Computed values

Al₂NP (P4̄m2, No. 115), +2.4% biaxial strain in the (110) plane by GGA-PBE → wavenumber of the lowest-lying optical phonon at the Brillouin zone centre (negative if imaginary) 202.7 cm-1
ordered Sn₀.₂Si₀.₃Ge₀.₅ (Imm2, No. 44), +1.5% uniaxial strain along [010] by SevenNet-0 (machine-learned potential) → elastic strain energy 0.721 meV per atom, longitudinal stress in uniaxial tension (+) or compression (−) 0.642 GPa
Sc₂O₃ (P4̄2₁c, No. 114) by GGA-PBE → cell volume per atom 15 Å³ per atom; vs measured: Sc2O3 (Ia-3): volume 11.92 Å³/atom (diffraction)
Ti3Se2O4 (C2), +1.5% biaxial strain in the (001) plane by GGA-PBE → elastic strain energy 1.353 meV per atom, average of the two in-plane principal stresses (tension taken as positive) 0.615 GPa
HfZrO4 (Pc) by GGA-PBEsol (remark: without LO-TO splitting) → highest Γ-point phonon frequency 719 cm-1
ordered Ta₀.₅Nb₀.₅N (P6̄m2, No. 187) by GGA-PBE → cell volume per atom 11 Å³ per atom
zinc-blende BAs by r²SCAN → hole eff. mass (directional harmonic avg.) 0.218 m₀
Ti₂Hf₃Nb₂C₇ (Imm2, No. 44), +1.5% biaxial strain in the (001) plane by r²SCAN → cell volume per atom 12 Å³ per atom
Co₂PtPd₃Ni₆ (Pmm2, No. 25) by EAM (force field) → shear modulus (VRH average) 56.66 GPa, VRH Young's modulus 153.6 GPa, Hill-averaged Poisson ratio 0.355, polycrystalline longitudinal sound velocity 4.777 km/s, transverse sound velocity v_t of the polycrystalline aggregate 2.262 km/s, elastic-constant Debye temperature T_D 328.2 K
Ga₄Al₂P₃As₃ (Cm, No. 8) by GFN1-xTB (tight binding) → cell volume per atom 23 Å³ per atom
RbVMnO₆ (Imma, No. 74), +2.25% biaxial strain in the (100) plane, other dimensions held by LDA → computed E_gap 0.0 eV
ScIn2AlO6 (R3), -2.4% biaxial strain in the (0001) plane by GGA-PBEsol → elastic strain energy 16.21 meV per atom, average of the two in-plane principal stresses (tension taken as positive) -9.588 GPa